Simulation summary

1. ReO3-type WO3, (001) plane strained biaxially by +3%: PBE0@PBE calculated minimum direct band gap 3.574 eV; vs measured: unstrained WO3 (P21/c): smallest direct gap = 3.5 eV (direct optical gap, photoelectrochemical)
2. In2GaSe3 in P-3m1, no. 164: PET-OMAD-S (machine-learned potential) lowest Γ-point phonon frequency excluding acoustic modes (imaginary reported as negative) 62.30 cm-1
3. SnGeN2 in I-42d, at 3 GPa: PBE unit-cell edge length a 5.583 Å, c-axis lattice parameter 7.381 Å, ρ 6.333 g/cm3, mean distance to the closest neighbouring atom 2.052 Å, minimum first-shell distance around Ge 1.888 Å, maximum first-shell Ge–neighbour separation r_max 1.888 Å
4. Cs2TlFeF6 in Fm-3m, no. 225, sheared by +1.12% between the [110] and [001] axes: SevenNet-0 (machine-learned potential) E_strain 0.070 meV/atom, stress in shear 0.097 GPa
5. Pt2GaAl2 in P3m1, no. 156: MACE-MPA-0 (machine-learned potential) C44 62.53 GPa
6. LiTaO3 in P4/mbm, no. 127: r2SCAN calculated VBM–CBM gap 2.91 eV; vs measured: LiTaO3 (R3c): band gap = 4.7 eV
7. Ti4CN3 in Cmmm, no. 65, uniaxially strained by +1.6% along [001]: MACE-MPA-0 (machine-learned potential) atomic volume 9.7 Å³/atom
8. BaSrHf2O6 in Imm2, no. 44: PBEsol effective mass of electrons 0.58 m0
9. PtCoPd in I4mm, on the lattice of FeCoPd: PBE magnetization M 0.89 μ_B/atom
10. Bi2Te3-type In2Te3 in R-3m: LDA (VWN) density of states within about 0.2 eV of the Fermi energy 0.316 states/eV per atom
11. otavite (CdCO3) in R-3c, no. 167, ε_biax = +4.5% in the (0001) plane, all other strains zero: rVV10 effective mass of electrons 0.49 m0
12. CsCl-type IrAl: PBEsol (remark: without LO-TO splitting) highest-frequency Γ mode without LO–TO splitting 294 cm-1
13. PbZnSeTe in R3m: MACE-MPA-0 (machine-learned potential) (remark: without LO-TO splitting) highest-frequency Γ mode without LO–TO splitting 167 cm-1
14. CuGaSe2 in P63/mmc, no. 194, (0001) plane strained biaxially by +1.5%: PBEsol E_strain 2.752 meV/atom, direction-averaged in-plane stress σip (positive for tension) 1.332 GPa
15. calcite-type GaBO3: PBE atomic volume 8.9 Å³/atom; vs measured: volume = 8.53 Å³/atom (100 K, diffraction)
16. Fe3Ni2Co3Ga2 in P4mm: MACE-MPA-0 (machine-learned potential) bulk modulus K 176 GPa
17. InAlN2 in P4/mmm: HSE03 calculated VBM–CBM gap 2.21 eV; vs measured: Al0.5In0.5N (alloy, wurtzite, P63mc): optical gap = 2.56 eV (film, sputtered on sapphire, degenerate n-type 10^20-10^21 cm-3, Burstein-Moss shifted)
18. Hf2TiSiO8 in I-4m2, no. 119, uniaxially strained by -1.2% along [110]: optB88-vdW E_strain 0.750 meV/atom, applied uniaxial stress (σ > 0 for tension) -1.737 GPa
19. MoWO5 in I4mm, no. 107: PBE formation energy -1.89 eV/atom
20. CdAg in Pm-3m: PBE bulk modulus K 75 GPa
21. AuAgPb3 in C2, on the lattice of AuAgSn3: PBEsol density of states within about 0.2 eV of the Fermi energy 0.359 states/eV per atom
22. BaSrTi2O6 in P4/mmm, -2.4% uniaxial strain along [110]: CHGNet 0.3.0 (machine-learned potential) atomic volume 12.6 Å³/atom
23. GaSc3SeTe5, nanosheet: PBEsol mean distance to the closest neighbouring atom 2.768 Å, separation of the outermost nuclei along the surface normal 7.443 Å, unit-cell edge length a 3.795 Å, lattice constant b 13.40 Å, ⟨d⟩ from the Ga site to its 7 NNs 3.057 Å
24. MgSc2C2 in P-3m1, no. 164: PBE formation energy -0.17 eV/atom